Calculated properties

According to PBEsol, beta-gold monoselenide [#12] has an a-axis lattice constant of 7.819 Å, a length of lattice vector b of 3.733 Å, a lattice parameter c of 6.451 Å, a ρ_calc of 10.33 g/cc, a mean nearest-neighbour distance of 2.462 Å and a β (conventional cell) of 109.6 deg. In the lab, AuSe (C2/m) shows a = 8.355, b = 3.663, c = 6.262 Å (X-ray diffraction, on the paper's own axes).
According to PBEsol, a Se(Cl) center in cubic antiperovskite lithium oxychloride (1 in 8) has an a-axis lattice constant of 3.854 Å, an average distance from the dopant site to its 12 nearest neighbors of 2.698 Å and a ΔV_atom/V_atom of 0.973 %.